Calculated properties

Calculations on ferroelectric LiTaO$_{3}$ in R3c (biaxially strained by +0.75% in the (0001) plane) with PET-MAD-S 1.6+D3(BJ) (machine-learned potential) yield a volume of 10.4 Å³/atom. Experimentally, unstrained LiTaO3 (R3c) has a volume of 10.57 Å³/atom (293 K, diffraction).
Calculations on a nanosheet of Bi$_{3}$SbTe$_{6}$ with DFT-HSE06 yield a computed lowest direct bandgap of 1.558 eV.